Calculations on hcp Ru (P63/mmc) (at 2 GPa) with PBEsol yield a minimum optical phonon frequency ω_min at the Γ point (imaginary modes negative) of 197.9 cm-1.

With PET-OMat-S (machine-learned potential), we obtain for chalcopyrite As2GeZn (I-42d) (+1.5% axial strain in the [001] direction) a minimum optical phonon frequency ω_min at the Γ point (imaginary modes negative) of 70.93 cm-1.

With PET-MAD-S 1.6 (machine-learned potential), we obtain for LaCuSbCl (R3m) a minimum optical phonon frequency ω_min at the Γ point (imaginary modes negative) of 33.72 cm-1.

Calculations on NbRuSb (F-43m) (in the unit cell of NbCoSb) with LDA yield a minimum optical phonon frequency ω_min at the Γ point (imaginary modes negative) of 242.2 cm-1.

Calculations on wurtzite GaN (P6_3mc) (+1% axial strain in the [0001] direction) with PBEsol yield a minimum optical phonon frequency ω_min at the Γ point (imaginary modes negative) of 137.4 cm-1, a mean electronic dielectric constant ε∞ of 5.885 and a n∞ (orientational average) of 2.426. In experiments on unstrained GaN (wurtzite, P63mc), the electronic permittivity is 5.35 (high-frequency) and the refractive index is 2.3 (300 K).

With PET-OMAD-S (machine-learned potential), we obtain for AlGaInP3 (P3m1) (-0.75% axial strain in the [1-100] direction) a minimum optical phonon frequency ω_min at the Γ point (imaginary modes negative) of 53.01 cm-1.

With PET-OMat-S (machine-learned potential), we obtain for dhcp Cu (+1% axial strain in the [11-20] direction) a minimum optical phonon frequency ω_min at the Γ point (imaginary modes negative) of 73.73 cm-1.

Calculations on Al4P3As (R3m) with BLYP yield a minimum optical phonon frequency ω_min at the Γ point (imaginary modes negative) of 76.38 cm-1.

Calculations on tetragonal O3PbTi (-3.6% (001) biaxial strain, out-of-plane dimension fixed) with PBEsol yield a minimum optical phonon frequency ω_min at the Γ point (imaginary modes negative) of 112.0 cm-1, a mean electronic dielectric constant ε∞ of 7.462, a n∞ (orientational average) of 2.732 and a birefringence Δn (ne − no) of -0.142. Experimentally, unstrained O3PbTi (P4mm) has an electronic permittivity of 6.25 and a refractive index of 2.668 (ceramic, at 633 nm, 300 K, ellipsometry).

With PET-MAD-S 1.6 (machine-learned potential), we obtain for AsCdPTi (R3m) (biaxial ε∥ = -1%, (0001) plane) a minimum optical phonon frequency ω_min at the Γ point (imaginary modes negative) of 50.73 cm-1.

Calculations on alpha-alane (AlH3) with LDA yield a minimum optical phonon frequency ω_min at the Γ point (imaginary modes negative) of 272.2 cm-1.

Calculations on ordered Ge0.5Si0.5O2 (I-4) with PBEsol yield a minimum optical phonon frequency ω_min at the Γ point (imaginary modes negative) of 145.8 cm-1.

With PET-OMAD-S (machine-learned potential), we obtain for ordered In0.25Ga0.75Sb (R3m) a minimum optical phonon frequency ω_min at the Γ point (imaginary modes negative) of 29.39 cm-1.

Calculations on Cl3Si (C2/m) (shear strain of +6.75% between the [010] and [100] directions) with LDA yield a minimum optical phonon frequency ω_min at the Γ point (imaginary modes negative) of 33.26 cm-1.

Calculations on Al2AsSb (R3m) with PBEsol yield a minimum optical phonon frequency ω_min at the Γ point (imaginary modes negative) of 56.25 cm-1.

Calculations on wurtzite HgTe (biaxial ε∥ = -1.2%, (11-20) plane) with Stillinger-Weber (force field) yield a minimum optical phonon frequency ω_min at the Γ point (imaginary modes negative) of 37.48 cm-1.